Crystal & Symmetry & Case & Functional & Remark & Result & experiment \\
\hline
NiAs-type nickel bismuthide & - & - & LDA & - & DOS near E$_F$ (about ±0.4 eV) 0.663 states/eV per atom & - \\
tetragonal ordered Sc$_{0.5}$Al$_{0.5}$N & P$\bar{4}$m2, tetragonal & neutral Al-site vacancy (V$_{Al}$), 32-atom cell, from the pure elements & PBEsol & doubtful: it includes the strain energy of another functional's geometry & energy of formation 8.71 eV & - \\
rhombohedral ordered Sn$_{0.5}$Ge$_{0.5}$(0001) surface & R$\bar{3}$m, rhombohedral & 14.4 Å film, hydrogen-capped & r²SCAN & - & electron affinity (EA) 4.54 eV & - \\
tetragonal TiZnGa$_2$ & P4/mmm, tetragonal & neutral Ti-site vacancy (V$_{Ti}$), 32-atom cell, from the pure elements & PET-OMAD-S (machine-learned potential) & - & energy of formation 1.73 eV & - \\
hexagonal FeNi & P$\bar{6}$m2, hexagonal & - & PBE & - & heat of formation 0.01 eV atom⁻¹ & - \\
tetragonal Y$_2$Sc$_2$InN$_5$ & I4mm, tetragonal & - & PBEsol & - & heat of formation -1.50 eV atom⁻¹ & - \\
NaMoO2 & R-3m & - & RPBE & doubtful: it includes the strain energy of another functional's geometry & heat of formation -1.51 eV atom⁻¹ & - \\
ZrTiO4 & Pmma & (100) surface, 7.8 Å film & PBE & doubtful: it includes the strain energy of another functional's geometry & γ$_{surf}$ 0.65 J m-2 & - \\
orthorhombic TiGeO$_4$ & Cmmm, orthorhombic & - & PBEsol & - & unit-cell edge length a 6.401 Å; length of lattice vector b 6.428 Å; c-axis length 2.891 Å & - \\
orthorhombic tin monoselenide & Pnma, orthorhombic & atomically thin sheet, 2 layers & HSE06@PBE & - & electron affinity (EA) 3.38 eV & SnSe (orthorhombic (GeS-type, Pnma)): electron affinity = 4.03 eV ((100) face, photoemission plus optical absorption) \\
molybdenum & - & (001)-oriented film, about 11 Å thick & r²SCAN & - & theoretical electronic band gap 0.00 eV & - \\
orthorhombic TiSnS$_4$ & Imma, orthorhombic & - & LDA & - & frequency of the lowest Γ-point optical mode (negative values denote imaginary frequencies) -142.3 cm^-1 & - \\
CoNiSi$_4$ & - & (100)-oriented film, about 8 Å thick ({110} on the underlying cubic axes), with Ir for the outermost Co & PBEsol & - & average nearest-neighbour interatomic distance 2.306 Å; separation of the outermost nuclei along the surface normal 5.948 Å; shortest interatomic distance between a substituted site and the remainder of the film 2.387 Å & - \\
beta-molybdenum disilicide & - & - & PET-OMat-S (machine-learned potential) & - & mean atomic volume 13.5 Å³ per atom & MoSi2 (I4/mmm): volume = 13.42 Å³/atom (diffraction) \\
trigonal MgZn$_5$S$_3$Se$_3$ & P3m1, trigonal & neutral Zn-site vacancy (V$_{Zn}$) (site 4 of 5), 36-atom cell & r²SCAN+D3(BJ) & doubtful: the moment doesn't fit the electron count, so bands are partly filled on this k-mesh & net spin magnetization integrated over the cell 0.717 μ_B; maximum atom-resolved spin moment 0.068 μ_B & - \\
InGaAlAs3 & P3m1 & (11-20) surface, 4.1 Å film & PBE & doubtful: it includes the strain energy of another functional's geometry & γ$_{surf}$ 0.47 J m-2 & - \\
cubic HfTaV$_4$ & F$\bar{4}$3m, cubic & - & PBE & - & unit-cell edge length a 7.220 Å & - \\
zinc(II) oxide(11$\bar{2}$0) surface & - & 6.6 Å film & Tersoff (force field) & - & γ$_{surf}$ 0.64 J m-2 & - \\
CoCu2Ti & P4mm & (110) surface, 8.6 Å film & PBE & doubtful: it includes the strain energy of another functional's geometry & γ$_{surf}$ 1.71 J m-2 & - \\
diamond cubic Si & Fd-3m & (110) surface, 9.6 Å film, hydrogen-capped & HSE06 & - & theoretical direct band gap 1.719 eV & bulk Si (Fd-3m): smallest direct gap = 3.4 eV (298 K, at Γ) \\
trigonal ordered W$_{0.5}$Mo$_{0.5}$Se$_{1.5}$Te$_{0.5}$ & P3m1, trigonal & Ta dopant on a W site (Ta$_{W}$), 1 in 4 & PBE & doubtful: it includes the strain energy of another functional's geometry & ΔE$_{sub}$ -0.69 eV & - \\
cadmium(II) oxide & - & (110)-oriented film, about 9 Å thick, with Ni for the outermost Cd & PBEsol & - & work function Φ 5.17 eV & - \\
cubic calcium fluoride(111) surface & Fm$\bar{3}$m, cubic & 15.9 Å film & PBE & - & γ$_{surf}$ 0.37 J m-2 & surface energy = 0.45 J/m² (single crystal, (111) face, low temperature, cleavage) \\
tetragonal InB$_5$Al$_2$N$_8$ & I$\bar{4}$m2, tetragonal & neutral Al-on-B antisite (Al$_{B}$) (4-fold site), 32-atom cell, from the pure elements & LDA & doubtful: it includes the strain energy of another functional's geometry & energy of formation -1.61 eV & - \\
rock-salt potassium hydride(001) surface & - & 16.8 Å film & PBEsol & doubtful & separation of the closest pair of atoms 2.777 Å & - \\
monoclinic ordered Sn$_{0.5}$Ge$_{0.5}$SSe & Pm, monoclinic & - & PBE+D3(BJ) & without LO-TO splitting & maximum zone-center phonon frequency (no LO-TO splitting) 330 cm^-1 & - \\
trigonal lithium gallium sulfide & P3m1, trigonal & neutral Li-on-Ga antisite (Li$_{Ga}$), 36-atom cell & PBE & doubtful & net spin magnetization integrated over the cell 0.500 μ_B; maximum atom-resolved spin moment 0.235 μ_B & - \\
monoclinic ordered Ga$_{0.4}$Al$_{0.6}$P$_{0.8}$As$_{0.2}$(010) surface & Cm, monoclinic & 7.8 Å film & r²SCAN & - & VBM depth below vacuum 5.79 eV & - \\
CoAuSe4 & P21/c & - & PBE & - & heat of formation -0.10 eV atom⁻¹ & - \\
monoclinic BiSb$_3$Te$_6$ & Cm, monoclinic & - & PBE+D3(BJ) & - & unit-cell edge length a 7.451 Å; length of lattice vector b 4.303 Å; c-axis length 20.08 Å & - \\
orthorhombic TiMo$_2$TaS$_8$ & Pmm2, orthorhombic & Cl dopant on a S site (Cl$_{S}$) (next to 1 Mo and 2 Ti), 1 in 32 & r²SCAN+D3(BJ) & - & DOS near E$_F$ (about ±0.4 eV) 0.421 states/eV per atom & - \\
orthorhombic FeCoB$_2$(100) surface & Pmn2$_1$, orthorhombic & 6.0 Å film & PBE & - & net spin moment 0.32 μB per atom & - \\